vdW-DF gives Rb$_{2}$TiClBr$_{5}$ in #107 a mean atomic volume of 34.6 Å3/atom. PET-OMat-S (machine-learned potential) predicts that CoNi3 in I4/mmm (remark: without LO-TO splitting) has a maximum zone-center phonon frequency (no LO-TO splitting) of 276 1/cm. SevenNet-l3i5 (machine-learned potential) gives CsCl-type FeAl (uniaxial strain ∥ [110]: +2%) a mean atomic volume of 12.0 Å3/atom. Experiment gives unstrained FeAl (Pm-3m) a volume of 12.32 Å³/atom (diffraction). WC gives PdF2-type NiF$_{2}$ (UUDD spin arrangement) a largest on-site spin moment of 1.634 μ_B and an energy measured from the state obtained with initially parallel spins of -44.85 meV per Ni atom. Experiment gives NiF2 (rutile, P42/mnm) an ordered moment of 2 μB (for Ni).